Formula & Symmetry & Theory & Remark & Result & measured \\
\hline
tetragonal Ca1 O2 & I4/mmm & DFT-HSE06 & - & theoretical least direct gap 5.05 eV & - \\
Tl2Cu2SnS4 & Ibam & DFT-HSE06 & - & theoretical least direct gap 1.54 eV; theoretical band gap with spin-orbit coupling 0.87 eV & band gap 1.4 eV (powder) \\
monoclinic Cl1 O3 Sm1 Ti1 & C2/m & DFT-HSE06 & 4f levels left out & theoretical least direct gap 5.00 eV & - \\
trigonal Al2 Ga3 La3 O14 Sn1 & P321 & DFT-HSE06 & - & theoretical least direct gap 5.65 eV; theoretical band gap with spin-orbit coupling 5.51 eV & - \\
Mg2CdWO6 & R3 & DFT-HSE06 & - & theoretical least direct gap 4.39 eV; theoretical band gap with spin-orbit coupling 4.17 eV & - \\
monoclinic Cu1 Ga1 S1 Te1 & Cc & DFT-HSE06 & - & theoretical least direct gap 1.63 eV & - \\
triclinic Cd1 In4 Sb4 Te1 & P1 & DFT-HSE06 & - & theoretical least direct gap 0.51 eV; theoretical band gap with spin-orbit coupling 0.28 eV & - \\
orthorhombic ordered Mg$_{0.75}$Hg$_{0.25}$O & Pmn2$_{1}$ & DFT-HSE06 & - & theoretical least direct gap 2.66 eV & - \\